Computed values

Crystal, Space group, Case, Theory, Remark, Result, measured
AlPdMg2, P63/mmc, -, PET-OMat-S (machine-learned potential), without LO-TO splitting, ω_max(Γ) 309 cm-1, -
Hg3BeS2Te2, R3m, -, optB88-vdW, -, atomic volume 28.0 Å³ per atom, -
TiLiNO, Pmmn, -, r2SCAN meta-GGA, -, calculated minimum direct band gap 1.438 eV, -
RuCo3Ni2, Amm2, -, DFT-LDA, -, density of states within about 0.2 eV of the Fermi energy 1.301 states/eV per atom; spin polarization P close to the Fermi level -21.29 %; largest atomic spin magnetic moment 1.367 Bohr magnetons, -
Li2CaAsP, Cm, -, WC, doubtful: it includes the strain energy of another functional's geometry, ΔEf -0.86 eV/atom, -
SrSnZr2O6, R3, at 4 GPa, HSE06 hybrid DFT, -, lattice constant a 5.691 Å; unit-cell edge length c 15.16 Å; mass per unit volume 5.678 g/cm3; mean nearest-neighbour distance 2.117 Å; shortest Sn–X distance (X in the first shell) 2.319 Å; first-shell Sn bond distance (max.) 2.319 Å, -
Ag3Li, Pm-3m, -, MS-PBEl, -, calculated band gap Eg 0.00 eV, -
Co3RhN, Pm-3m, -, HSE06 hybrid DFT, doubtful: it includes the strain energy of another functional's geometry, ΔEf -0.07 eV/atom, -
CoMn4Hf5, P4/mmm, -, DFT (PBEsol), -, atomic volume 15.2 Å³ per atom, -
Y2Sr2O2S3, C2/m, -, MACE-MPA-0 (machine-learned potential), -, lowest optical phonon frequency at Γ (imaginary shown as negative) 82.19 cm-1, -
TaSe2, Fmm2, -, r²SCAN+D3(BJ), -, density of states within about 0.2 eV of the Fermi energy 0.769 states/eV per atom; average vF 2.724 10⁵ m/s, -
Ir2Pd3RuSi3, Cm, -, HSE06 hybrid DFT, -, density of states within about 0.4 eV of the Fermi energy 0.446 states/eV per atom, -
SnPb4S3Se2, I4/mmm, "+2% uniaxial strain along [110], other dimensions held", DFT (PBEsol), -, calculated band gap Eg 0.00 eV, -
Mo6Co7, R-3m, +1.6% uniaxial strain along [0001], r2SCAN meta-GGA, -, lattice constant a 4.735 Å; unit-cell edge length c 25.96 Å; mass per unit volume 9.763 g/cm3; mean nearest-neighbour distance 2.477 Å; shortest Co–X distance (X in the first shell) 2.344 Å; first-shell Co bond distance (max.) 2.841 Å, "unstrained Mo6Co7 (rhombohedral, R-3m): a = 4.762, c = 25.617 Å (X-ray diffraction)"
PtIrFe6Ti8, I4/mmm, -1% biaxial strain in the (110) plane, DFT (PBEsol), -, density of states within about 0.4 eV of the Fermi energy 0.785 states/eV per atom; E(ε) − E(0) 3.299 meV per atom; avg. in-plane stress (+ = tension) -3.961 GPa, -
Ag2HfBr5I, I4mm, -, rev-vdW-DF2, -, median ħω of optical transitions 5.923 eV, -
MnS2, P-3m1, +3.6% biaxial strain in the (0001) plane, HSE06 hybrid DFT, -, density of states within about 0.2 eV of the Fermi energy 0.131 states/eV per atom; spin polarization P close to the Fermi level 99.08 %; largest atomic spin magnetic moment 3.567 Bohr magnetons, "unstrained MnS2 (Pa-3): ordered moment 5 μB (for Mn, 4.2 K)"
CoRuBa2O6, Fm-3m, -, PBEsol+SOC, -, net spin moment 0.53 μB/atom, -
SnCrSrCaO6, F-43m, -, MACE-MPA-0 (machine-learned potential), -, atomic volume 12.5 Å³ per atom, -
stannite ZnCu2SiS4, -, -, PET-OMat-S (machine-learned potential), -, ΔEf -0.56 eV/atom, -
Si2BGe, C2/m, on the lattice of Si2CGe, MS1, doubtful: a label or description may not fit the structure that was computed, density of states within about 0.2 eV of the Fermi energy 0.407 states/eV per atom, -
Cd3ZnSe3Te, Pm, -, Stillinger-Weber (force field), -, bulk modulus 55 GPa, -
Pb2Hg2SeTe3, P-4m2, -, MS1, doubtful, effective mass of electrons 0.96 m0, -
Zr2Hf2Se7Te, Pm, -1.5% uniaxial strain along [100], B3PW91, -, calculated minimum direct band gap 0.921 eV, -
ordered Si0.125Ge0.875, P-4m2, -, HSEsol, -, calculated band gap Eg 0.79 eV, -
PdLa2As2, P63/mmc, +2% biaxial strain in the (0001) plane, r2SCAN meta-GGA, -, lattice constant a 4.487 Å; unit-cell edge length c 14.90 Å; mass per unit volume 6.830 g/cm3; mean nearest-neighbour distance 2.916 Å; shortest La–X distance (X in the first shell) 3.132 Å; first-shell La bond distance (max.) 3.250 Å, -
orthorhombic AlKO2, -, +1.6% biaxial strain in the (001) plane, DFT-LDA, -, atomic volume 13.8 Å³ per atom, "unstrained AlKO2 (Pbca): volume 14.35 Å³/atom (300 K, diffraction)"
C4H3N3, Pc, +3% uniaxial strain along [001], rVV10, -, atomic volume 10.5 Å³ per atom, "unstrained C4H3N3 (Pc): volume 10.74 Å³/atom (158 K, diffraction)"
Ir6MnTa, P4/mmm, spins up-up-down, DFT-LDA, -, largest atomic spin magnetic moment 2.699 Bohr magnetons, -
Mn4WTa5, P4/mmm, at 12 GPa, r2SCAN meta-GGA, -, lattice constant a 3.036 Å; unit-cell edge length c 15.28 Å; mass per unit volume 15.42 g/cm3; mean nearest-neighbour distance 2.625 Å; shortest Mn–X distance (X in the first shell) 2.613 Å; first-shell Mn bond distance (max.) 2.620 Å, -
PtFeBaO6, P-31c, spins ferromagnetic, r2SCAN meta-GGA, -, density of states within about 0.4 eV of the Fermi energy 0.421 states/eV per atom; spin polarization P close to the Fermi level 45.48 %; largest atomic spin magnetic moment 2.371 Bohr magnetons, -
Si, C2/m, -, rSCAN, -, directionally averaged hole effective mass (harmonic mean) 0.236 m0, Si (Fd-3m): hole mass 0.49 m_e (300 K)